ordered CGe0.5Si2.5 (P3m1, trigonal) by r2SCAN-L => enthalpy of formation 0.30 eV per atom
Ni2CuIn (P4/mmm, tetragonal) by GGA-PBEsol => cell volume per atom 12.8 Å3/atom
Mg3CdO4 (Cmmm) by GGA-PBEsol => cell volume per atom 10.4 Å3/atom
Nb3Sb (Pm-3n), -1.2% biaxial strain in the (110) plane by GGA-PBEsol => room-temperature resistivity 54.5 μΩ·cm; vs measured: unstrained Nb3Sb (Pm-3n): resistivity 72 μΩ cm (single crystal, 300 K, four-probe ac)
SrRuP (P4/nmm, tetragonal) by PET-OMat-S (machine-learned potential) => cell volume per atom 24.7 Å3/atom
TiPdAu (I4mm, tetragonal) by GGA-PBEsol => cell volume per atom 15.6 Å3/atom
InAl3N2P2 (P3m1) by GGA-PBEsol => enthalpy of formation -0.42 eV per atom
MgP2 (Pna21, orthorhombic) by GGA-PBEsol => cell volume per atom 22.9 Å3/atom